Calculated properties

With DFT-r2SCAN, we obtain for TaScO₄ [No. 15] (fixed YTaO₄ cell) a low-frequency dielectric constant of 55. With r2SCAN+D3(BJ), we obtain for ZrWS4 [P-6m2] (remark: without LO-TO splitting) an ω_max(Γ) of 416 cm⁻¹. With DFT (LDA), we obtain for LaBr₂ [No. 160] (+2.4% equibiaxial strain in (0001)) an average electron speed at the Fermi level of 0.981 10⁵ m/s. With DFT-r2SCAN, we obtain for V₄MoSc [No. 216] a frequency of the lowest Γ-point optical mode (negative values denote imaginary frequencies) of 85.51 cm⁻¹. With MACE-MPA-0 (machine-learned potential), we obtain for InPbCsCl₆ [No. 149] (-0.8% uniaxial deformation along [11-20]) a volume per atom of 40 Å^3/atom. Calculations on Mo₂Ti₃Si₂C₇ [No. 160] (-0.75% equibiaxial strain in (0001)) with DFT-r2SCAN yield a strain energy per atom of 1.494 meV atom⁻¹ and an average in-plane normal stress (+ tensile, − compressive) of -2.453 GPa. With BLYP, we obtain for wurtzite ZnTe [P63mc] (+1.12% shear strain between [1-100] and [11-20]) a strain energy per atom of 0.222 meV atom⁻¹ and a shear stress of 0.216 GPa. With DFT-HSE06, we obtain for GaRhS [No. 31] (+2% uniaxial deformation along [010]) an a-axis lattice constant of 2.888 Å, a b-axis length of 5.503 Å, a unit-cell edge length c of 6.104 Å, a volumetric mass density of 7.008 g/cm3, an average nearest-neighbor distance ⟨d_NN⟩ of 2.335 Å and a shortest S nearest-neighbour distance of 2.277 Å. Calculations on In₂AuAg [No. 123] (external pressure of 10 GPa) with WC yield a density of electronic states g(E) within roughly 0.2 eV on either side of the Fermi level of 0.269 states/eV per atom. Calculations on chalcopyrite AlAgS₂ (+2.4% equibiaxial strain in (110)) with DFT-HSE06 yield a theoretical minimum direct band gap of 3.086 eV, a strain energy per atom of 8.062 meV atom⁻¹ and an average in-plane normal stress (+ tensile, − compressive) of 2.502 GPa. As measured, unstrained AlAgS2 (I-42d) has a band gap of 3.13 eV (single crystal, room-temperature gap). With DFT-HSE06, we obtain for NiSnF6 [R-3] a maximum spin magnetic moment on a single atom of 1.818 Bohr magnetons. With PET-MAD-S 1.6 (machine-learned potential), we obtain for SnCuAuPd [No. 2] a maximum phonon frequency at Γ (simulation cell) of 183.0 cm⁻¹. Calculations on CuTi₃ [No. 139] with DFT (LDA) yield a density of electronic states g(E) within roughly 0.2 eV on either side of the Fermi level of 1.482 states/eV per atom and an average electron speed at the Fermi level of 1.822 10⁵ m/s. Calculations on Co2PdAl3 [P-3m1] with DFT-PBEsol yield a net magnetization of 0.2 μB/atom. With DFT-HSE06, we obtain for PdIr₂Y₃ [No. 123] (remark: doubtful) a density of electronic states g(E) within roughly 0.2 eV on either side of the Fermi level of 0.418 states/eV per atom. With DFT-HSE06, we obtain for cubic Mg₂Si ((001) biaxial strain, ε_∥ = +2%, ε_⊥ = 0) an average nearest-neighbor distance ⟨d_NN⟩ of 2.777 Å, a shortest Mg nearest-neighbour distance of 2.777 Å and a longest Mg–neighbour distance in the first coordination sphere of 2.777 Å.